Computed values

crystal & symmetry & case & functional & remark & result & expt. \\
\hline
TiMoS$_{4}$ & P-6m2 & Cl replacing S (next to 3 Mo), 1 in 16 & PBE+D3(BJ) & - & DOS within ~0.4 eV of E$_{F}$ 0.249 states/eV per atom & - \\
Mg$_{3}$SnSe$_{4}$ & Pm-3m & - & WC & - & DOS within ~0.4 eV of E$_{F}$ 0.071 states/eV per atom; Voigt–Reuss–Hill shear modulus 37.17 GPa; VRH-averaged elastic modulus E 92.87 GPa; Γ-point frequency of the computational cell's topmost phonon branch 176.5 cm-1; Poisson's ratio (Hill) 0.249; v$_{L}$ (polycrystal) 4.896 km/s & - \\
GaAlNAs & R3m & neutral missing As atom, 28-atom cell & DFT (PBE) & - & DOS within ~0.4 eV of E$_{F}$ 0.133 states/eV per atom & - \\
Fe2AlB2 & Cmmm & - & r2SCAN meta-GGA & - & DOS within ~0.4 eV of E$_{F}$ 0.217 states/eV per atom; spin polarization near the Fermi level 13.29 %; maximum site-projected spin moment 1.575 μB & ordered moment = 1.19 μB (powder, for Fe, 2 K, saturation magnetization per Fe atom) \\
ordered Ge$_{0.125}$Si$_{0.875}$ & R3 & Sb replacing Ge, 1 in 4 & DFT (PBE) & - & DOS within ~0.4 eV of E$_{F}$ 0.186 states/eV per atom & - \\
Ru$_{5}$Pt & P-6m2 & under +1.5% of biaxial strain in the (0001) plane & DFT (PBE) & - & DOS within ~0.4 eV of E$_{F}$ 0.980 states/eV per atom & - \\
Si$_{2}$GeC & P-4m2 & - & DFT (PBEsol) & - & DOS within ~0.4 eV of E$_{F}$ 0.218 states/eV per atom & - \\
TaSiC2 & P3m1 & - & rVV10 & - & DOS within ~0.4 eV of E$_{F}$ 0.357 states/eV per atom & - \\
β-TiCl$_{3}$ & - & - & PBE+D3(BJ) & doubtful & DOS within ~0.4 eV of E$_{F}$ 0.493 states/eV per atom; spin polarization near the Fermi level 15.19 % & - \\
Ti4BNS2 & P-3m1, No. 164 & substitutional C on the N site (C_N), 1 in 4 & DFT (PBEsol) & - & DOS within ~0.4 eV of E$_{F}$ 0.310 states/eV per atom & - \\
NiPtSi & P-62m & - & AM05 & doubtful: it relaxed to a cell whose proportions differ from the given one's by over 8% & DOS within ~0.4 eV of E$_{F}$ 0.356 states/eV per atom; ΔE$_{mix}$ vs. P-62m Pt$_{2}$Si and P-62m Ni$_{2}$Si 60.34 meV atom⁻¹ & - \\
TaMoN2 & P3m1 & - & DFT (PBE) & - & DOS within ~0.4 eV of E$_{F}$ 0.322 states/eV per atom & - \\
SiC & P6$_{3}$/mmc & neutral missing C atom, 48-atom cell & optB88-vdW & doubtful & DOS within ~0.4 eV of E$_{F}$ 0.051 states/eV per atom & - \\
CuSn$_{5}$O$_{6}$ & P4mm & - & rev-vdW-DF2 & doubtful & DOS within ~0.4 eV of E$_{F}$ 0.139 states/eV per atom & - \\
SnSi4C3Ge2 & Cm & neutral C vacancy (next to 4 Si), 30-atom cell & DFT (PBEsol) & - & DOS within ~0.4 eV of E$_{F}$ 0.192 states/eV per atom & - \\
Zn$_{3}$InAl$_{6}$ & P1 & - & DFT-LDA & doubtful & DOS within ~0.4 eV of E$_{F}$ 0.381 states/eV per atom & - \\